Calculated properties

F5H2In [P1]
functional: r2SCAN+D3(BJ)
formation energy: -2.19 eV/atom

FeSi [Pm-3m], +2% biaxial strain in the (110) plane
functional: DFT-HSE06
lowest optical phonon at the zone centre (negative if imaginary): 260.7 cm⁻¹

Ga3LaMg4 [P4/mmm]
functional: PET-MAD-S 1.6 (machine-learned potential)
elastic constant C44: 34.10 GPa
Poisson's ratio (Hill average): 0.256
longitudinal speed of sound in a polycrystal: 4.748 km/s
transverse speed of sound in a polycrystal: 2.720 km/s
elastic Debye temperature: 318.8 K

Al2GaN4Y [Pmm2]
functional: DFT-r2SCAN
remark: without LO-TO splitting
highest zone-center phonon: 722 cm-1

CrMn2Pd [Fm-3m]
functional: AM05
density of states within about 0.2 eV of the Fermi level: 2.722 states/eV per atom
mean Fermi velocity: 1.341 10⁵ m/s
spin polarisation near the Fermi level: -0.21 %
largest spin moment on one atom: 3.605 μB

CdCu2SeSiTe3 [Cm]
functional: DFT-r2SCAN
remark: without LO-TO splitting
highest zone-center phonon: 367 cm-1

C2ClFLa2P4 [Pm]
functional: DFT-r2SCAN
remark: doubtful: the gap is so narrow that the bands may be inverted
hole mass (harmonic mean over directions): 0.299 m_e

AgCuTi8Zn2 [I4/mmm]
functional: DFT-r2SCAN
formation energy: -0.13 eV/atom

S3Ti [Cmcm], ε_biax = +1.5% in the (010) plane, all other strains zero
functional: GFN1-xTB (tight binding)
remark: doubtful: it relaxed to a cell whose proportions differ from the given one's by over 8%; without LO-TO splitting
highest zone-center phonon: 501 cm-1
measured: unstrained S3Ti (P21/m): highest zone-centre phonon 559 cm⁻¹ (298 K, Ag mode, Raman)

CoZr2 [I4/mmm], same cell size and shape as Ti2Co
functional: WC
calculated band gap: 0.00 eV
measured: unstrained CoZr2 (I4/mcm): band gap 0 eV (a metal, no gap)

AgAuO2Pb [C2/c]
functional: DFT-PBEsol
elastic Debye temperature: 154.5 K

Hf2S4Se2Ti [Cm]
functional: SevenNet-0+D3(BJ) (machine-learned potential)
volume: 21.1 Å³/atom